{"compound": "Cs2PdF4", "space_group": "P4/mmm, no. 123", "method": "r2SCAN+rVV10", "ρ [g/cm^3]": 4.49, "formation energy with respect to competing phases [meV/atom]": -2, "cohesive energy (E_coh) [eV atom⁻¹]": 3.77}
{"compound": "Zr2O2SeS", "space_group": "P4mm, no. 99", "method": "HSE06", "calculated Eg^dir [eV]": 1.50}
{"compound": "SrHgGeSe4", "space_group": "Ama2, no. 40", "expt.": "optical gap 2.42 eV (at an unstated temperature)", "method": "HSE06", "calculated Eg^dir [eV]": 2.06}
{"compound": "NaLi2PH2", "space_group": "Pmc2_1, no. 26", "method": "G0W0 with spin-orbit coupling", "calculated band gap Eg [eV]": 4.06}
{"compound": "Li3Cu2SbO6", "space_group": "C2/c, no. 15", "method": "r²SCAN", "ΔEf [eV atom⁻¹]": -1.57}
{"compound": "La2CF", "space_group": "P-3m1", "system": "at: A", "method": "a learned potential, harmonic, on a structure that the potential relaxed and DFT didn't", "lowest zone-center optical phonon frequency (MLIP, imaginary shown as negative) [1/cm]": 39, "maximum phonon frequency at Γ from a machine-learned interatomic potential (no NAC) [1/cm]": 419, "MLIP-predicted frequency of the softest cell-doubling mode (negative for an unstable mode) [1/cm]": 4, "wavenumber of the largest imaginary mode from a machine-learned force field (written as negative, 0 if absent) [1/cm]": 0, "MLIP maximum phonon frequency [1/cm]": 430, "MLIP-predicted mean phonon wavenumber [1/cm]": 202}
{"compound": "CaCuGe", "space_group": "P-6m2, no. 187", "method": "r2SCAN, for the best-conducting or the mean polarisation", "lowest plasmon energy for the most conductive or the average polarisation [eV]": 2.18}
{"compound": "Cs3PO4", "space_group": "Pmmn, no. 59", "method": "r²SCAN", "magnetization M [Bohr magnetons per atom]": 0.00}